r2SCAN gives B2 AuZn (space group Pm-3m) a magnetic moment of 0.00 μB per atom.

HSEsol gives AlI4Tl (space group P21/c) a formation energy of -0.78 eV per atom.

PBEsol predicts that O6Rb2SbTa (space group C2/m) has a formation energy of -2.14 eV per atom.

r2SCAN+U predicts that NiO6PbSi2 (space group C2/c) has a density of 5.92 g/cm³ and an energy above competing phases of 20 meV/atom.

r2SCAN gives CoIr2Rh2 (space group I4/mmm) (remark: the magnetic order is undecided) a largest atomic moment of 1.91 μB, a magnetisation of 0.36 T, a size of the spin polarisation at Fermi level of 0.0 % and a lead of parallel spins over the best other order of 1 meV per magnetic atom.

r2SCAN gives As2BaCd2O8 (space group R-3) a volume of 14.0 Å³ per atom.

r2SCAN gives GaLi3Sn2 (space group I41/amd) a magnetic moment of 0.00 μB per atom.

r2SCAN gives B2Mn3NaO9 (space group C2/m) a formation energy of -2.12 eV per atom.

r2SCAN gives ScSe (space group P63/mmc) a volume of 20.6 Å³ per atom. In experiments on ScSe (Fm-3m), the volume is 20.09 Å³/atom (diffraction).

r2SCAN gives B2EuF2O3 (space group P21/c) (remark: the magnetic order is undecided) a magnetic moment of 0.88 μB per atom.

r2SCAN gives AsTi2 (space group I4/mmm) a density of 5.94 g/cm³, a cohesive energy of 5.01 eV/atom and a states at Fermi level of 0.60 per eV per atom.

r2SCAN predicts that GaIrNb (space group F-43m) has a formation energy of -0.51 eV per atom.

r2SCAN+rVV10 predicts that KBa2GdTe4 (space group I4/mmm) has a density of 5.17 g/cm³, an energy above competing phases of 90 meV/atom and a cohesive energy of 4.25 eV/atom.

the Wannier-Mott model (on r2SCAN's masses and permittivity) predicts that ordered Mg0.5Zn0.5S (space group Pmc21) has a computed binding energy of the exciton that the optical gap counts of 0.12 eV.

r2SCAN predicts that TlBiS2 (space group R-3m) has a formation energy of -0.49 eV per atom.

r2SCAN+rVV10 gives CsCuCrF6 (space group Imma) a formation energy of -2.77 eV per atom.

PBE gives Ag2CaO4 (space group I41/a) a density of 5.76 g/cm³, an energy above competing phases of -55 meV/atom and a cohesive energy of 3.75 eV/atom.

r2SCAN gives O4PtRh2 (space group C2/m) a density of 9.48 g/cm³, an energy above competing phases of 111 meV/atom, a cohesive energy of 4.70 eV/atom and a states at Fermi level of 0.34 per eV per atom.

r2SCAN predicts that GeLu2Rh3 (space group R-3m) has a volume of 17.0 Å³ per atom.

PBE gives B6Ti2V (space group P6/mmm) a bulk modulus of 263 GPa.

r2SCAN+U gives Ba2Fe5O10 (space group P1) a volume of 14.3 Å³ per atom.

r2SCAN predicts that InSrZn (space group P63/mmc) has a magnetic moment of 0.00 μB per atom.

PBE+U linear response gives LiCuFeF6 (space group P2) (transition: Curie) a Curie-Weiss temperature by linear response of -64 K, a magnon bandwidth by linear response of 88 meV and a spin-wave stiffness by linear response of 39 meV Å².

HSE06 predicts that GaSbTeZn (space group Pmn21) has a computed band gap of 1.49 eV.

r2SCAN fit to orders, Monte Carlo gives CsF6TiV (space group Imma) (transition: Curie) a Curie temperature by the fit to orders of 85 K.

r2SCAN predicts that BeIn3Zr5 (space group P63/mcm) has a formation energy of -0.35 eV per atom.

HSE06 with spin-orbit coupling gives Bi2CaS2Te2 (space group R-3m) an excess of the least direct gap over the band gap by HSE06 with spin-orbit coupling of 0.00 eV and a narrowing of HSE06's band gap by spin-orbit coupling of 1.04 eV.

rev-vdW-DF2 gives AuTeTl (space group Pmma) a magnetic moment of 0.00 μB per atom.

r2SCAN+rVV10 gives S2Sb2Se (space group Pnma) a density of 4.89 g/cm³, an energy above competing phases of 2 meV/atom and a cohesive energy of 3.20 eV/atom.

PBE predicts that AgAsS2 (space group P21/c) has a formation energy of -0.09 eV per atom.

r2SCAN gives IrLuSnZn (space group F-43m) a magnetic moment of 0.00 μB per atom.

an optimally tuned hybrid (PBE-based, with a spin-orbit correction) predicts that Rb2Te (space group R-3) has a computed excess of the least direct gap over the band gap, by the optimally tuned hybrid of 0.00 eV.